First-principles data

## Fe4Co2PtNi [C2/m]
DFT (PBE) results
N(E) within ~0.2 eV of EF: 0.884 states/eV per atom
DOS spin polarization near EF: -62.09 %
largest on-site spin moment: 2.659 μ_B

## CuI (cuprous iodide) [P4/nmm, #129], [110] axis strained uniaxially by -2%
PBE+D3(BJ) results
remark: without LO-TO splitting
maximum zone-center phonon frequency (no LO-TO splitting): 159 cm^-1
measured: unstrained CuI (F-43m): highest zone-centre phonon = 133 cm⁻¹ (single crystal, 80 K, Raman)

## Cu2ScAlO4 [P-6m2, #187]
DFT (PBEsol) results
unit cell dimension a: 3.028 angstrom
unit cell dimension c: 22.73 angstrom
volumetric mass density: 4.842 g/cm3
mean nearest-neighbour distance: 1.880 angstrom
distance from scandium to the closest atom in its first coordination shell: 2.062 angstrom
first-shell Sc bond distance (max.): 2.063 angstrom

## Pd2AuAg [C2/m, #12]
vdW-DF-cx results
ΔHf: -0.05 eV per atom

## Hg4SSe3 [Cm]
Stillinger-Weber (force field) results
remark: without LO-TO splitting
maximum zone-center phonon frequency (no LO-TO splitting): 331 cm^-1

## KCuH2O2 [C2, #5]
PBE+D3(BJ) results
conduction-band effective mass: 0.87 m0

## CdSn2ZnO4 [P4mm], on the lattice of MgSn2ZnO4
DFT-LDA results
orientationally averaged effective hole mass (harmonic average): 0.577 m0

## β-YDS [C2/m, #12]
CHGNet 0.3.0 (machine-learned potential) results
mean atomic volume: 13.4 A^3/atom
measured: volume = 12.92 Å³/atom (280 K, diffraction)

## ordered Hf0.75Zr0.25C [Cmmm, #65], [100] axis strained uniaxially by +3%
PET-MAD-S 1.6 (machine-learned potential) results
mean atomic volume: 12.9 A^3/atom

## InGa5P6 [Cm, #8], [100], [001] shear strain component = +3.6%
DFT (PBE) results
mean nearest-neighbour distance: 2.394 angstrom
distance from indium to the closest atom in its first coordination shell: 2.509 angstrom
first-shell In bond distance (max.): 2.555 angstrom

## ordered Ga0.4Al0.6N [I-4m2, #119], 6 GPa
PET-MAD-S 1.6 (machine-learned potential) results
mean atomic volume: 10.5 A^3/atom

## SnSSe [P2/m], +3% uniaxial strain along [001]
PBE+D3(BJ) results
remark: without LO-TO splitting
maximum zone-center phonon frequency (no LO-TO splitting): 296 cm^-1

## 3R-tungsten(IV) selenide, 1 GPa
PBE+D3(BJ) results
unit cell dimension a: 3.272 angstrom
unit cell dimension c: 18.88 angstrom
volumetric mass density: 9.728 g/cm3
mean nearest-neighbour distance: 2.530 angstrom
distance from selenium to the closest atom in its first coordination shell: 2.529 angstrom
first-shell Se bond distance (max.): 2.531 angstrom
measured: WSe2 (P63/mmc) at ambient pressure: density = 9.2 g/cm³

## MgZnSe2 [R3m]
TASK results
conduction-band effective mass: 0.20 m0

## MgZn2S2Se [P3m1]
PET-OMAD-S+D3(BJ) (machine-learned potential) results
bulk modulus K: 69 GPa

## PbHfO3 [Pbam], -1% uniaxial strain along [010]
DFT (PBE) results
conduction-band effective mass: 0.34 m0

## MoSSe [P-6m2, #187], [1-100] axis strained uniaxially by -2.4%
DFT-LDA results
strain energy per atom: 7.114 meV per atom
uniaxial normal stress (compression negative): -5.281 GPa

## ScNbC2 [R-3m, #166]
PET-OMat-S (machine-learned potential) results
mean atomic volume: 11.9 A^3/atom

## SnSi3O8 [Pmmm], +2% biaxial strain in the (001) plane, other dimensions held
DFT (PBEsol) results
mean nearest-neighbour distance: 1.835 angstrom
distance from silicon to the closest atom in its first coordination shell: 1.754 angstrom
first-shell Si bond distance (max.): 1.947 angstrom

## Cu2Al2SbPCl2 [C2, #5], (100)-plane biaxial strain: +1.6%, cell clamped out of plane
HSE06 hybrid DFT results
computed lowest direct bandgap: 2.320 eV

## LaZrNO2 [Pmma, #51]
DFT (PBEsol) results
remark: doubtful
orientationally averaged effective hole mass (harmonic average): 0.596 m0

## ordered Ga0.75In0.25N [Cm, #8]
mBJ results
computed band-gap energy: 1.99 eV
measured: Ga0.75In0.25N (alloy, wurtzite, P63mc): band gap = 2.71 eV (film, spectroscopic ellipsometry)

## SnSi3 [R3m], -3% uniaxial strain along [0001]
GFN1-xTB (tight binding) results
strain energy per atom: 8.298 meV per atom
uniaxial normal stress (compression negative): -3.696 GPa

## AgGaSeS [I212121]
r2SCAN meta-GGA results
orientationally averaged effective hole mass (harmonic average): 0.412 m0

## ScGe2SbTe5 [P3m1], at 2 GPa
DFT-LDA results
computed band-gap energy: 0.30 eV

## rock-salt lead(II) selenide, biaxial ε∥ = -2%, (001) plane
DFT (PBEsol) results
strain energy per atom: 11.40 meV per atom
average of the two in-plane principal stresses (tension taken as positive): -3.345 GPa

## Mg2SnSe3 [P-3m1, #164]
SevenNet-0 (machine-learned potential) results
remark: without LO-TO splitting
maximum zone-center phonon frequency (no LO-TO splitting): 273 cm^-1

## Ga3Sc2Sb5 [Imm2, #44]
PET-MAD-S 1.6 (machine-learned potential) results
remark: without LO-TO splitting
maximum zone-center phonon frequency (no LO-TO splitting): 246 cm^-1

## ordered W0.5Mo0.5S2 [Pm, #6]
GFN1-xTB (tight binding) results
remark: doubtful
conduction-band effective mass: 0.78 m0

## Na4TiP2O9 [Cmme, #67], [001] axis strained uniaxially by +2%
r2SCAN meta-GGA results
mean atomic volume: 13.0 A^3/atom

## KLiMn3O6 [C2, #5], 12 GPa
DFT (PBEsol) results
unit cell dimension a: 5.206 angstrom
unit-cell edge length b: 8.259 angstrom
unit cell dimension c: 5.491 angstrom
volumetric mass density: 4.489 g/cm3
mean nearest-neighbour distance: 1.923 angstrom
distance from oxygen to the closest atom in its first coordination shell: 1.843 angstrom

## Ce3Ga [Pm-3m, #221], 2 GPa
DFT-LDA results
N(E) within ~0.2 eV of EF: 2.896 states/eV per atom
Fermi velocity averaged over the Fermi surface: 1.562 10⁵ m/s